When HgZnTe2 (P3m1) is calculated with PBEsol, the mean atomic volume is 31.2 A^3/atom. We ran PBEsol on Sr2CoWO6 (Fm-3m) (+1.6% biaxial strain in the (001) plane) and found that its DOS within ~0.2 eV of EF is 0.427 states/eV per atom, its spin polarization around the Fermi energy is -96.72 %, its max. atomic spin moment ms is 2.592 μB, its strain energy Es is 4.291 meV/atom and its direction-averaged in-plane stress σip (positive for tension) is 3.640 GPa. In experiments on unstrained Sr2CoWO6 (P21/c), the ordered moment is 2.35 μB (powder, for Co, 4 K, neutron diffraction). We ran r2SCAN on Li3Y3Pd2PtSi3 (Imm2) and found that its calculated smallest direct gap is 0.942 eV. When Na2PtC6N6 (P-31m) (+1% biaxial strain in the (0001) plane) is calculated with PBEsol, the mean atomic volume is 17.3 A^3/atom. We ran HSE06 on gamma-titanium aluminide (P4/mmm) (+0.5% axial strain in the [001] direction) and found that its calculated electronic band gap is 0.00 eV. In the lab, unstrained TiAl (phase not stated) shows a band gap of 0 eV (metallic, no gap). When cubic MnCo (Pm-3m) (+4.5% uniaxial deformation along [001], cell otherwise fixed) is calculated with PBEsol, the DOS within ~0.2 eV of EF is 0.928 states/eV per atom, the ⟨vF⟩ is 3.086 10⁵ m/s, the spin polarization around the Fermi energy is 82.14 %, the max. atomic spin moment ms is 2.812 μB, the spin-orbit-induced magnetic anisotropy energy (positive for an easy axis) is 0.024 meV/atom and the uniaxial magnetocrystalline anisotropy constant Ku (positive for easy axis) is 0.334 MJ/m³. When monoclinic silicon dioxide (Cc) is calculated with r2SCAN, the mean atomic volume is 15.1 A^3/atom. Experiment gives SiO2 (Cc) a volume of 14.74 Å³/atom (diffraction). When trigonal Pd2AuTe6 (P-31m) (P-31m site ordering, fraction of unlike pairs = 33%) is calculated with HISS, the calculated electronic band gap is 0.00 eV. We ran LDA on hexagonal chromium(II) selenide (P63/mmc) and found that its calculated electronic band gap is 0.00 eV. When NaAl2S3I (Cm) is calculated with LDA (remark: doubtful), the directionally averaged hole effective mass (harmonic mean) is 0.692 m₀. When hexagonal ScLuZr6 (P-6m2) is calculated with PET-OMat-S (machine-learned potential), the mean atomic volume is 24.0 A^3/atom. When KPH (P1) (-1.5% uniaxial strain along [100]) is calculated with PBEsol, the mean atomic volume is 23.7 A^3/atom.